DFT results

CdGe<sub>2</sub>Br<sub>6</sub> [C2/m] was studied in r2SCAN+rVV10+SOC, where its volume equals 29.1 Å³ per atom.
Ni<sub>3</sub>PtSi<sub>8</sub> [Pm-3m] was studied in PET-OMAD-S (machine-learned potential), where its bulk modulus equals 150 GPa.
BaPtAl<sub>2</sub> [R-3m] was studied in HSE (remark: doubtful: it includes the strain energy of another functional's geometry), where its formation energy equals -0.81 eV per atom.
MgBiSbF<sub>12</sub> [P1] ((001)-plane biaxial strain: +3%) was studied in HSE06+D3(BJ), where its lowest optical phonon at the zone centre (negative if imaginary) equals 65.23 cm⁻¹.
Within PET-OMAD-S (machine-learned potential), V<sub>2</sub>AlC [R-3m] (remark: without LO-TO splitting) is found to have a highest zone-center phonon frequency of 721 cm⁻¹.
NbRuMo<sub>4</sub> [Cmmm] was studied in HISS, where its volume equals 15.3 Å³ per atom.
Within LDA, Ge<sub>3</sub>SbGaTe<sub>6</sub> [R3m] is found to have a volume of 27.0 Å³ per atom.
Within HSE, NiSiO<sub>3</sub> [R-3] (-1.5% axial strain in the [0001] direction) is found to have a lattice constant a of 4.716 Å, a lattice constant c of 13.42 Å, a density of 5.195 g/cm³, a mean distance to the nearest neighbour of 1.805 Å, a shortest distance from Si to its first shell of neighbours of 1.757 Å and a longest distance from Si to its first shell of neighbours of 1.816 Å.
Hf4NiZn [Cmmm] (on the lattice of Hf4PdZn) was studied in GGA-PBEsol, where its lowest optical phonon at the zone centre (negative if imaginary) equals 22.56 cm⁻¹.
Within HISS, SrAg<sub>2</sub>PbS<sub>4</sub> [I-42m] (remark: doubtful: the cells may differ in a second way, such as a distortion that only some of them made, so their differences needn't come from the stated change) is found to have a density of states within about 0.2 eV of the Fermi level of 0.223 states/eV per atom.
Within SCAN+rVV10, MgRhZn [I4mm] is found to have a volume of 14.4 Å³ per atom.
CaF2-type PtAl<sub>2</sub> (-2.4% axial strain in the [111] direction) was studied in SevenNet-l3i5 (machine-learned potential) (remark: without LO-TO splitting), where its highest zone-center phonon frequency equals 241 cm⁻¹.
Nb<sub>2</sub>Pd<sub>3</sub> [Immm] (+1.5% axial strain in the [010] direction) was studied in HSEsol+SOC, where its calculated band gap equals 0.00 eV.
Al<sub>2</sub>NP [Pmn2<sub>1</sub>] was studied in r²SCAN, where its calculated band gap equals 0.68 eV.
ordered ZnSe<sub>0.5</sub>Te<sub>0.5</sub> [P3m1] (at p = 2 GPa) was studied in LDA, where its calculated band gap equals 0.36 eV. Measurements on ZnSe0.5Te0.5 (alloy, F-43m) at ambient pressure find a band gap of 2.3 eV.
Within r²SCAN, InSb [Cmcm] is found to have a volume of 28.7 Å³ per atom. Experiment gives InSb (F-43m) a volume of 33.98 Å³/atom (diffraction).